Compound  Space group  Case  Method  Atomic volume [Å³ per atom]  experimental value
RuRhZnSn  F$\bar{4}$3m  -  HISS  14.6  -
Au$_{2}$SbTe  P$\bar{6}$m2  -  MACE-MPA-0 (machine-learned potential)  25.0  -
ordered KMgAs$_{0.5}$P$_{0.5}$  P4mm  1/1 SL  DFT (PBEsol)  25.5  -
ordered Cd$_{0.5}$Hg$_{0.5}$InF$_{5}$  P$\bar{1}$  -  DFT (PBEsol)  16.0  -
Pt3Al  I4/mcm  -  DFT-LDA  14.3  -
GaAlNSb  P$\bar{4}$m2  -  PET-OMat-S (machine-learned potential)  18.8  -
In$_{2}$NP  P3m1  +0.75% (0001) biaxial strain  DFT (PBEsol)  20.2  -
Cs4Sr4P2BiAs  I4mm  -  r2SCAN+D3(BJ)  41.6  -
In$_{4}$As$_{2}$NP  Cm  -  MACE-MPA-0 (machine-learned potential)  24.7  -
WPt  Pmma  -  DFT (PBEsol)  15.1  -
YScC  P2/m  +0.8% [010] uniaxial strain  DFT (PBEsol)  19.9  -
LaNi$_{2}$SbC  Cmcm  -  DFT (PBEsol)  16.4  -
V$_{5}$Ge  Cmmm  pressure: 10 GPa  DFT-LDA  12.1  -
ordered In$_{0.25}$Al$_{0.75}$Se  P6$_{3}$mc  -  DFT-LDA  24.9  -
SrZn$_{2}$Al$_{2}$  Fmmm  -  hybrid DFT (HSE06)  20.9  -
Ca$_{2}$CuO$_{3}$  Immm  -  DFT (PBEsol)  12.2  volume 12.56 Å³/atom (diffraction)
ordered HgS$_{0.25}$Se$_{0.5}$Te$_{0.25}$  P2/m  -  hybrid DFT (HSE06)  24.0  -
Ca2Au  Cmce  +0.5% uniaxial strain along [100]  HISS  35.0  -
Ti4N3  Cmmm  -  DFT (r2SCAN)  10.7  -
Cu2ZnI4  P-42m  -  DFT (r2SCAN)  31.2  -
Sc$_{6}$AlN$_{7}$  Immm  -0.8% (001) biaxial strain  DFT (r2SCAN)  10.8  -
AuSb  I4/mmm  -  DFT (PBEsol)  22.7  -
ScZrN$_{2}$  P4/mmm  -1.5% [110] uniaxial strain  LAK  11.9  -
YZrAs  I4/mmm  -  DFT (PBEsol)  21.3  -
ordered Cd$_{0.25}$Hg$_{0.375}$Zn$_{0.375}$Se  P3m1  -  PET-MAD-S 1.6 (machine-learned potential)  26.8  -
Li$_{3}$SbSe$_{2}$S$_{2}$  Fmm2  -  r2SCAN+D3(BJ)  22.9  -
Ni$_{2}$Ta$_{4}$S$_{7}$O$_{5}$  Amm2  -  DFT (PBEsol)  18.4  -
CsI$_{2}$  C2/m  -  PET-OMAD-S (machine-learned potential)  51.3  -
PdSiS$_{3}$  C2/m  -0.75% [010] uniaxial strain  rVV10  21.1  -
LiNCO  Cmcm  -  HSE06+D3(BJ)  10.5  -
Ca$_{3}$AlN$_{3}$  P4/mmm  -1% [001] uniaxial strain  DFT (PBEsol)  15.7  -
MgYNO  Pmc21  -  DFT (r2SCAN)  14.4  -